trigonal VPtTe3S (#156) by HSE06+D3(BJ) -> total magnetic moment per atom 0.3 μB/atom
trigonal Fe5ZrO3 (#157), same cell size and shape as ZrTi5O3 by HSE06 hybrid DFT -> total magnetic moment per atom 1.8 μB/atom
tetragonal Au2TiSc (#123) by r2SCAN meta-GGA -> total magnetic moment per atom 0.4 μB/atom
orthorhombic In3VO4Cl4 (#42) by rev-vdW-DF2+U -> total magnetic moment per atom 0.2 μB/atom
BaRhAsO6 (P312) by SOGGA -> total magnetic moment per atom 0.2 μB/atom
rhombohedral AlTiO3 (#148), ε_biax = -0.5% in the (0001) plane by GAM -> total magnetic moment per atom 0.2 μB/atom
TiCrIr6 (P4/mmm) by DFT (PBEsol) -> total magnetic moment per atom 0.1 μB/atom
tetragonal CuSrCl4 (#140) by DFT (PBEsol) (remark: not the ground state) -> total magnetic moment per atom 0.2 μB/atom
trilayer nickelate Ni3La4O8 by DFT (PBEsol) -> total magnetic moment per atom 0.1 μB/atom
hexagonal Pt2Ir3Gd (#191) by HSE06 hybrid DFT -> total magnetic moment per atom 1.1 μB/atom
ThCr2Si2-type LaCo2P2 (I4/mmm) by DFT-LDA -> total magnetic moment per atom 0.2 μB/atom; vs expt.: saturation moment per atom = 0.156 μB (tetragonal, magnetic measurement)
monoclinic TlMoOCl4 (#5), ε_biax = -1.5% in the (100) plane by optB86b-vdW+U -> total magnetic moment per atom 0.1 μB/atom
tetragonal Pt2CoHf (#123) by WC -> total magnetic moment per atom 0.2 μB/atom
tetragonal AlCo2FeC (#123), ε_biax = -2% in the (100) plane by r2SCAN+SOC -> total magnetic moment per atom 0.8 μB/atom
orthorhombic FeNi (#65) by DFT (PBEsol) -> total magnetic moment per atom 1.6 μB/atom; vs expt.: Fe0.5Ni0.5 (alloy, Fm-3m): saturation moment per atom = 1.69 μB (experimental value quoted from Swartzendruber et al.)
tetragonal Fe2BaSi2N (#139) by r2SCAN+rVV10 -> total magnetic moment per atom 0.6 μB/atom